AlCdLa3S7 [No. 173], at 300 kelvin by DFT (r2SCAN) => κL 1.7 W/mK, κL (isotopically pure) 1.7 W/mK, phonon thermal conductivity κph in grains of size 100 nm 1.1 W/mK, phonon thermal diffusivity 1.0 mm²/s, CV/V 1.61 MJ/(m³ K), heat-capacity-weighted mean anharmonic linewidth relative to frequency (%) 2.8
FeMg2F6 [No. 136], at 600 kelvin by r2SCAN+U => κL 5.0 W/mK, κL (isotopically pure) 5.0 W/mK, phonon thermal conductivity κph in grains of size 100 nm 4.4 W/mK, phonon thermal diffusivity 1.4 mm²/s, CV/V 3.48 MJ/(m³ K), heat-capacity-weighted mean anharmonic linewidth relative to frequency (%) 4.1
Zn3Se2S [No. 9], at 300 kelvin by DFT (r2SCAN) => lattice thermal conductivity along the a axis 15 W/mK, lattice contribution to the b-axis thermal conductivity 14 W/mK, lattice thermal conductivity along [001] 15 W/mK
Cs2Nb3O5Cl7 [C2/c], at 300 K by r2SCAN+rVV10 => κL 0.75 W/mK, κL (isotopically pure) 0.76 W/mK, phonon thermal conductivity κph in grains of size 100 nm 0.73 W/mK, phonon thermal diffusivity 0.49 mm²/s, CV/V 1.53 MJ/(m³ K), heat-capacity-weighted mean anharmonic linewidth relative to frequency (%) 6.1
BiInTa2O8 [P-1], at 600 K by DFT (r2SCAN) => κL 1.6 W/mK, κL (isotopically pure) 1.6 W/mK, phonon thermal conductivity κph in grains of size 100 nm 1.5 W/mK, phonon thermal diffusivity 0.52 mm²/s, CV/V 3.02 MJ/(m³ K), heat-capacity-weighted mean anharmonic linewidth relative to frequency (%) 7.8
alpha-tin monosulfide, at 300 kelvin by r2SCAN+rVV10 => lattice thermal conductivity along the a axis 1.4 W/mK, lattice contribution to the b-axis thermal conductivity 3.9 W/mK, lattice thermal conductivity along [001] 2.4 W/mK [experiment: thermal conductivity 2.42 W/(m K) (single crystal, 300 K, light flash and DSC)]
diopside (CaMgSi2O6) [C2/c], at 600 K by DFT (r2SCAN) => κL 4.2 W/mK, κL (isotopically pure) 4.2 W/mK, phonon thermal conductivity κph in grains of size 100 nm 3.7 W/mK, phonon thermal diffusivity 1.3 mm²/s, CV/V 3.30 MJ/(m³ K), heat-capacity-weighted mean anharmonic linewidth relative to frequency (%) 2.7
Ba2Si5N8 [Pmn21], at 600 K by DFT (r2SCAN) => lattice thermal conductivity along the a axis 5.7 W/mK, lattice contribution to the b-axis thermal conductivity 4.1 W/mK, lattice thermal conductivity along [001] 5.5 W/mK
Cu2AgF6 [No. 12], at 300 kelvin by DFT (r2SCAN) => κL 2.3 W/mK, κL (isotopically pure) 2.3 W/mK, phonon thermal conductivity κph in grains of size 100 nm 2.0 W/mK, phonon thermal diffusivity 0.79 mm²/s, CV/V 2.86 MJ/(m³ K), heat-capacity-weighted mean anharmonic linewidth relative to frequency (%) 6.4
Ti2FeMnO6 [No. 1], at 300 kelvin by r2SCAN+U => κL 7.4 W/mK, κL (isotopically pure) 7.4 W/mK, phonon thermal conductivity κph in grains of size 100 nm 4.8 W/mK, phonon thermal diffusivity 2.5 mm²/s, CV/V 2.96 MJ/(m³ K), heat-capacity-weighted mean anharmonic linewidth relative to frequency (%) 2.6
AlSr3N3 [No. 176], at 600 kelvin by DFT (r2SCAN) => κL 2.6 W/mK, κL (isotopically pure) 2.6 W/mK, phonon thermal conductivity κph in grains of size 100 nm 1.9 W/mK, phonon thermal diffusivity 1.3 mm²/s, CV/V 2.04 MJ/(m³ K), heat-capacity-weighted mean anharmonic linewidth relative to frequency (%) 4.6
Ca2InAlSe5 [Cmc21], at 300 K by r2SCAN+rVV10 => κL 1.0 W/mK, κL (isotopically pure) 1.0 W/mK, phonon thermal conductivity κph in grains of size 100 nm 0.90 W/mK, phonon thermal diffusivity 0.62 mm²/s, CV/V 1.61 MJ/(m³ K), heat-capacity-weighted mean anharmonic linewidth relative to frequency (%) 3.6
Ca6Sn2NF [Fm-3m], at 300 K by DFT (r2SCAN) => κL 3.4 W/mK, κL (isotopically pure) 3.5 W/mK, phonon thermal conductivity κph in grains of size 100 nm 2.8 W/mK, phonon thermal diffusivity 2.1 mm²/s, CV/V 1.63 MJ/(m³ K), heat-capacity-weighted mean anharmonic linewidth relative to frequency (%) 2.5
Mn2Ba3O6 [No. 139], at 300 kelvin by r2SCAN+U => κL 3.9 W/mK, κL (isotopically pure) 3.9 W/mK, phonon thermal conductivity κph in grains of size 100 nm 2.9 W/mK, phonon thermal diffusivity 1.7 mm²/s, CV/V 2.36 MJ/(m³ K), heat-capacity-weighted mean anharmonic linewidth relative to frequency (%) 3.5
2H-WTe2 [P63/mmc], at 300 K by r2SCAN+rVV10 => lattice thermal conductivity along the a axis 26 W/mK, lattice contribution to the b-axis thermal conductivity 26 W/mK, lattice thermal conductivity along [001] 2.3 W/mK
PtCa2O4 [No. 65], at 600 kelvin by DFT (r2SCAN) => lattice thermal conductivity along the a axis 6.5 W/mK, lattice contribution to the b-axis thermal conductivity 5.9 W/mK, lattice thermal conductivity along [001] 19 W/mK